Computed values

crystal	symmetry	case	method	remark	result	experiment
C3NH5Br	P-1	-	r2SCAN+D3(BJ)	-	cell volume per atom 10.5 Å^3/atom	volume 10.66 Å³/atom (100 K, diffraction)
NbPtSi	Pnma	(001) surface, 7.4 Å film	DFT-PBEsol	-	work function φ 4.50 eV	-
Hf3ZrC4	P4/mmm	neutral Zr vacancy, 32-atom cell, from the pure elements	PET-MAD-S 1.6 (machine-learned potential)	-	formation energy 9.15 eV	-
Nb$_{2}$Mo(001)	I4/mmm	t$_{film}$ = 9.7 Å	DFT-PBEsol	-	DOS within ~0.2 eV of E$_{F}$ 1.219 states/eV per atom	-
ZrPd$_{2}$O$_{6}$	P$\bar{3}$1m	palladium-site iridium (Ir$_{\mathrm{Pd}}$), 1 of 6 replaced	DFT (r2SCAN)	doubtful	substitutional energy -0.74 eV	-
MgSc$_{5}$Ni$_{6}$	Immm	-	r2SCAN+rVV10	doubtful: it includes the strain energy of another functional's geometry	formation energy per atom -0.42 eV/atom	-
In$_{6}$As$_{5}$Sb	P$\bar{1}$	neutral interstitial lithium (Li$_{\mathrm{i}}$), 24-site supercell, all Δμ = 0 relative to the elemental phases	DFT (r2SCAN)	doubtful: it includes the strain energy of another functional's geometry	formation energy -0.68 eV	-
Fr$_{2}$Zn$_{2}$Te$_{3}$	C2/m	-	hybrid DFT (HSE06)	-	m$_{e}$* 0.36 m_e	-
MoNiAl$_{10}$	R$\bar{3}$	nickel-site cobalt (Co$_{\mathrm{Ni}}$), 1 of 4 replaced	PET-OMat-S (machine-learned potential)	-	substitutional energy -0.09 eV	-
Ca3Pt6B2Si	C2/m	neutral B interstitial, 36-atom cell, from the pure elements	N12	doubtful: it includes the strain energy of another functional's geometry	formation energy 1.90 eV	-
Au$_{3}$Ag$_{2}$Zn$_{2}$	C2/m	zinc-site magnesium (Mg$_{\mathrm{Zn}}$), 1 of 8 replaced	DFT (r2SCAN)	-	DOS within ~0.4 eV of E$_{F}$ 0.244 states/eV per atom	-
Sr$_{3}$PtGa$_{3}$Ge$_{2}$(10$\bar{1}$0)	P$\bar{6}$2m	t$_{film}$ = 18.6 Å	hybrid DFT (HSE06)	doubtful: it includes the strain energy of another functional's geometry	surface energy per unit area 0.80 J/m^2	-